Computed values

| formula | space group | case | method | remark | result | measured |
|---|---|---|---|---|---|---|
| AuSbS2 | C2/m | - | PBE | - | volume 22.0 Å³/atom | - |
| Pd2Ni2GeSi | P-6m2 | - | PET-OMat-S (machine-learned potential) | without LO-TO splitting | highest zone-center phonon frequency 308 cm-1 | - |
| RuO2 | P4_2/mnm | +1.2% (001) biaxial strain | MACE-MPA-0 (machine-learned potential) | - | energy relative to the unstrained cell 2.158 meV/atom; mean in-plane stress, positive in tension 2.616 GPa | - |
| Hf3NbN4 | R-3m | - | rSCAN | doubtful: it includes the strain energy of another functional's geometry | formation energy -1.79 eV/atom | - |
| YAgOS | R3m | - | SevenNet-0 (machine-learned potential) | - | bulk modulus 73 GPa | - |
| SnGeHf2O6 | - | 2D sheet, under an in-plane biaxial strain of +0.5% | PBE0@PBE | - | theoretical band gap 5.09 eV | - |
| Hf2ZrGeS8 | Pmm2 | under an applied pressure of 4.5 GPa | HSEsol | doubtful: the step to a band edge, which was taken from another method's bands, may not hold here | theoretical band gap 0.00 eV | - |
| Cu2AuCl3 | P-3m1 | - | PBEsol | - | formation energy -0.14 eV/atom | - |
| Sr2NbTiO6 | P4/mmm | +3% (001) biaxial strain | PBEsol | - | volume 13.0 Å³/atom | - |
| chalcopyrite CuInSe2 | I-42d | +0.8% uniaxial strain along [110] | PBEsol | - | volume 24.2 Å³/atom | unstrained CuInSe2 (I-42d): volume = 24.30 Å³/atom (293 K, diffraction) |
| MoAg | Cmmm | +2% strain applied along the [001] axis | LDA | - | volume 15.6 Å³/atom | - |
| CdAlGaS4 | P2 | +2% uniaxial deformation along [100], cell otherwise fixed | SevenNet-0 (machine-learned potential) | - | energy relative to the unstrained cell 1.475 meV/atom; uniaxial stress, positive in tension 0.995 GPa | - |
| NbO | Pm-3m | -1% biaxial strain in the (001) plane | PBEsol | - | lowest optical phonon at the zone centre (negative if imaginary) 156.1 cm⁻¹ | - |
| ordered W0.5Mo0.5Se2 | P-6m2 | +1.2% (0001) biaxial strain | GFN1-xTB (tight binding) | - | volume 19.8 Å³/atom | - |
| BiMnO3 | R3m | - | r²SCAN+rVV10 | - | volume 12.4 Å³/atom | - |
| rock salt MgO | - | (001) biaxial strain, ε_∥ = +3%, ε_⊥ = 0 | PBEsol | - | mean distance to the nearest neighbour 2.105 Å; shortest distance from O to its first shell of neighbours 2.105 Å; longest distance from O to its first shell of neighbours 2.168 Å | - |